First-principles data

Formula & Symmetry & Case & Functional & Atomic volume [Å³/atom] & experimental value \\
\hline
MgCu2O3 & Pmmn & -3% biaxial strain in the (001) plane & CHGNet 0.3.0 (machine-learned potential) & 10.1 & unstrained MgCu2O3 (Pmmn): volume 9.94 Å³/atom (diffraction) \\
NbNiGe$_{2}$Si$_{2}$ & C2 & - & r2SCAN & 14.7 & - \\
In$_{5}$AlN$_{6}$ & R3 & - & r2SCAN & 14.6 & - \\
Mg$_{4}$PbSi & R3m & - & PBEsol & 23.3 & - \\
dichromium triselenide (Cr$_{2}$Se$_{3}$) & R$\bar{3}$ & - & PBEsol & 18.4 & volume 19.49 Å³/atom (diffraction) \\
Ni2GaAl & P4/mmm & +2% biaxial strain in the (110) plane & PET-MAD-S 1.6 (machine-learned potential) & 11.9 & - \\
alpha-germanium monotelluride & - & - & LDA & 25.8 & GeTe (Fm-3m): volume 27.27 Å³/atom (diffraction) \\
ScGaN2 & R-3m & - & PET-OMAD-S (machine-learned potential) & 10.3 & - \\